Simulation summary

Crystal & Symmetry & System & Theory & Remark & Result & expt. \\
\hline
Sc$_{3}$Sb$_{2}$Te & P$\bar{3}$m1 & - & r2SCAN & - & volume 25.5 Å3/atom & - \\
Y$_{6}$CoTe$_{2}$ & Amm2 & - & r2SCAN & - & total magnetic moment per atom 0.00 μ_B/atom & - \\
Hf3TiN4 & R-3m & (01-18) surface & r2SCAN & - & r²SCAN ΔE$_{ads}$(H) -0.73 eV; r²SCAN ΔE$_{ads}$(S) -2.53 eV; r2SCAN adsorption energy of H relative to that of S 1.79 eV & - \\
Sr$_{3}$O(CO$_{4}$) & I4/mcm & - & r2SCAN & - & total magnetic moment per atom 0.00 μ_B/atom & - \\
petedunnite (CaZnSi$_{2}$O$_{6}$) & C2/c & (1 1 0) slab & r2SCAN & about 0.6 eV more on a face of like energy & electron affinity E$_{ea}$ calculated with a semilocal XC functional 2.70 eV; ionization potential (semilocal DFT) 7.68 eV & - \\
ThMo$_{2}$Ge$_{2}$C(1 0 2) slab & P4/mbm & - & r2SCAN+rVV10 & - & γ$_{surf}$ 2.00 J/m² & - \\
AgNb$_{3}$O$_{8}$ & P2$_{1}$/c & - & HSE06 & - & computed E$_{g}$ 3.24 eV & - \\
ZrRuSb(1 0 0) slab & F$\bar{4}$3m & - & PBEsol & - & γ$_{surf}$ 1.57 J/m² & - \\
Hf2CdN & P63/mmc & (0001) surface & r2SCAN & - & γ$_{surf}$ 1.59 J/m² & - \\
BaMgPF & P4/nmm & - & an estimate of Ce³⁺'s light (r2SCAN+U ΔSCF and a learned potential's force constants) & - & predicted Stokes shift ΔS of the Ce³⁺ activator 0.18 eV; estimated spectral width of each of the two luminescence bands of trivalent cerium at 300 K 168 meV & - \\
La12Ni6Pb & Im-3 & - & r2SCAN+rVV10 & - & Wulff shape elongation 1; equilibrium crystal shape (ECS) flatness 1; average surface energy of the equilibrium crystal shape 1.02 J/m²; 5 nm particle formation energy -0.081 eV/atom; sphericity of the equilibrium crystal shape 0.98; {100} Wulff area fraction 14.4 % & - \\
Nb$_{4}$GaC$_{2}$ & Cmcm & - & r2SCAN & - & Wulff shape elongation 1.05; equilibrium crystal shape (ECS) flatness 1.05; area fraction of the dominant facet family in the Wulff shape 48 %; average surface energy of the equilibrium crystal shape 2.31 J/m²; 5 nm particle formation energy -0.330 eV/atom; sphericity of the equilibrium crystal shape 0.91 & - \\
NdPtGa$_{3}$ & I$\bar{4}$m2 & - & r2SCAN+rVV10 & - & Wulff shape elongation 1; equilibrium crystal shape (ECS) flatness 1.09; area fraction of the dominant facet family in the Wulff shape 50 %; average surface energy of the equilibrium crystal shape 1.33 J/m²; 5 nm particle formation energy -0.625 eV/atom; sphericity of the equilibrium crystal shape 0.95 & - \\
Sr$_{2}$Zn$_{2}$As$_{3}$ & C2/m & neutral vacancy on the zinc sublattice (V$_\text{Zn}$), at the Zn-rich extreme & r2SCAN+rVV10 & - & ΔE$_{f}$ 1.07 eV & - \\
Li2TaO3 & Immm & (105) surface & r2SCAN & - & work function φ 1.70 eV & - \\
Ti$_{4}$CoN$_{2}$(1 0 1) slab & C2/m & - & r2SCAN+rVV10 & - & γ$_{surf}$ 1.74 J/m² & - \\
L12 Ag3Au & Pm-3m & - & r2SCAN+rVV10 & - & Wulff shape elongation 1; equilibrium crystal shape (ECS) flatness 1; area fraction of the dominant facet family in the Wulff shape 48 %; average surface energy of the equilibrium crystal shape 1.284 J/m²; 5 nm particle formation energy 0.113 eV/atom; sphericity of the equilibrium crystal shape 0.95 & - \\
YZrIn$_{6}$ & P4/mmm & - & r2SCAN & - & volume 23.4 Å3/atom & - \\
ZnHfN$_{2}$ & Pna2$_{1}$ & - & r2SCAN & - & volume 13.4 Å3/atom & - \\
Y$_{12}$Co$_{6}$Te & Im$\bar{3}$ & - & r2SCAN & - & total magnetic moment per atom 0.10 μ_B/atom & - \\
CdIBr & R3m & - & r2SCAN+rVV10 & - & heat of formation -0.86 eV/atom & - \\
SrAgBi & P6$_{3}$/mmc & - & r2SCAN+rVV10 & - & total magnetic moment per atom 0.00 μ_B/atom & - \\
ScNiP & Pnma & oxygen at an interstitial site (O$_\text{i}$) & PBEsol & - & binding energy of an extra oxygen atom to the host lattice 1.41 eV; relaxation volume Ω$_{rel}$ of an interstitial oxygen atom 9.2 Å^3; total magnetic moment of the cell with one extra O atom relative to the pristine cell 0.00 Bohr magnetons & - \\
La3Se4 & I-43d & - & r2SCAN & - & volume 26.9 Å3/atom & volume 26.45 Å³/atom (diffraction) \\
NiSc$_{7}$W$_{12}$O$_{48}$ & P1 & - & HSE06 & - & computed E$_{g}$ 2.21 eV & - \\
InB$_{3}$O$_{6}$ & C2 & - & HSE06 & - & computed E$_{g}$ 5.29 eV & - \\
LiCuIn4 & I4/mcm & - & r2SCAN & - & crystal density 7.01 g/cc; E$_{compound}$ − E$_{competing}$ phases 52 meV per atom; E$_{coh}$ 2.63 eV/atom; Fermi-level density of states 0.39 per eV per atom & - \\
ordered InTe$_{0.5}$Se$_{0.5}$ & R3m & - & HSE06 & - & computed E$_{g}$ 0.80 eV & - \\
Zr$_{4}$AlSi(1 1 0) slab & I422 & - & RPBE & - & RPBE molecular adsorption energy of N$_{2}$ -3.04 eV & - \\
MgMnSiO4 & Pnma & - & r2SCAN+U & - & crystal density 3.68 g/cc; E$_{compound}$ − E$_{competing}$ phases -5 meV per atom & - \\
Cu15Si4 & I-43d & (111) surface & r2SCAN & on the Cu side of (111), next to Cu & E$_{a}$(NH$_{3}$* dissociation, r2SCAN) 1.59 eV; r2SCAN NH$_{3}$(g) dissociative chemisorption barrier 0.50 eV; dissociative chemisorption energy of NH$_{3}$ with fragments on neighbouring sites at the r²SCAN level -0.63 eV; r2SCAN TS energy for NH$_{3}$ dissociation relative to the gas-phase molecule and clean surface 0.498 eV & - \\
Be15Sn16CP32 & P-4 & (110) surface & r2SCAN & - & γ$_{surf}$ 0.85 J/m² & - \\